ordered Ga0.25Sc0.75N [P-6m2, No. 187] | DFT-PBEsol | static relative permittivity 35.7
ordered LiTa0.5Nb0.5O3 [R-3, No. 148], +2% biaxial strain in (0001), no Poisson relaxation | DFT-PBEsol | mean nearest-neighbour (NN) spacing 2.007 Å | shortest Ta–neighbor distance in the first coordination shell 1.994 Å | d_max from Ta to its first coordination shell 1.994 Å
LiNiGeO4 [Cmcm] | PBE+U | magnetic moment per atom 0.32 Bohr magnetons per atom
IrCuAl4 [Cmmm] | PET-OMat-S (machine-learned potential) (remark: without LO-TO splitting) | maximum zone-center phonon frequency (no LO-TO splitting) 388 1/cm
Ca3VO4F [I4/mcm, No. 140] | PBE+U | a-axis length 6.429 Å | lattice parameter c 11.45 Å
PtCu5 [Cmmm, No. 65] | DFT-PBEsol | cell volume per atom 12.1 Å³/atom
Ge5Si9 [C2, No. 5] | DFT-r2SCAN | hole effective mass (harmonic mean over directions) 0.179 m_0
magnesium metagermanate [C2/m, No. 12] | PBE0@PBE | theoretical band gap 5.46 eV; vs expt.: MgGeO3 (Pbca): optical gap = 5.68 eV (polycrystal, 295 K, diffuse reflectance)
AgSb [P6_3/mmc, No. 194] | DFT-PBEsol | cell volume per atom 22.9 Å³/atom
defect chalcopyrite zinc indium selenide, +2.25% biaxial strain in (001), no Poisson relaxation | DFT-PBEsol (remark: without LO-TO splitting) | maximum zone-center phonon frequency (no LO-TO splitting) 203 1/cm
ZrMoN2 [P3m1, No. 156] | DFT-r2SCAN | a-axis length 2.986 Å | lattice parameter c 17.33 Å | ρ_calc 8.013 g/cm³ | mean nearest-neighbour (NN) spacing 2.231 Å
trigonal Se [P3221], -2% biaxial strain in the (11-20) plane | PBE+D3(BJ) (remark: doubtful) | average high-frequency dielectric constant 21.74; vs expt.: unstrained Se (gray (trigonal), P3121): electronic permittivity = 7 (in the basal plane, high frequency)
wurtzite zinc sulfide [P6_3mc, No. 186], +0.75% isotropic strain within the (10-10) plane | DFT-PBEsol | cell volume per atom 19.4 Å³/atom; vs expt.: unstrained ZnS (P63mc): volume = 19.81 Å³/atom (diffraction)
SnGeSi10 [Cm], -3% biaxial strain in the (100) plane, other dimensions held | HSE06@PBE | theoretical lowest direct band-gap energy E_dir 1.294 eV
AlB2N3 [Cmc2_1, No. 36] | DFT-PBE | cell volume per atom 7.3 Å³/atom
Na6SiWO8 [P2, No. 3] | DFT-HSE06 | theoretical lowest direct band-gap energy E_dir 4.546 eV